formula  symmetry  case  theory  remark  volume [Å3/atom]  measured
cubic CeNi4Zr  F-43m, no. 216  -  PBEsol  -  14.1  -
hexagonal FeNa3O4Tl3  P6_3mc, no. 186  -  PBE+U  -  18.5  -
trigonal CHfN2Nb2  P3m1, no. 156  -  r2SCAN  -  11.2  -
pyrite-type palladium diselenide  -  started as Pbca  vdW-DF-C09  -  20.1  PdSe2 (Pbca): volume 21.20 Å³/atom (diffraction)
tetragonal Al2GaN3  I-4m2, no. 119  -  PBE+D3(BJ)  -  11.0  -
rhombohedral Al4NiPt3  R3, no. 146  -  vdW-DF2  -  15.5  -
rhombohedral Ge3N8Zr3  R3, no. 146  -  PET-OMAD-S (machine-learned potential)  doubtful: it relaxed to a cell whose proportions differ from the given one's by over 8%  12.5  -
half-Heusler CuMgSb  -  +1.5% biaxial strain in the (001) plane  AM05  -  20.3  unstrained CuMgSb (F-43m): volume 19.55 Å³/atom (diffraction)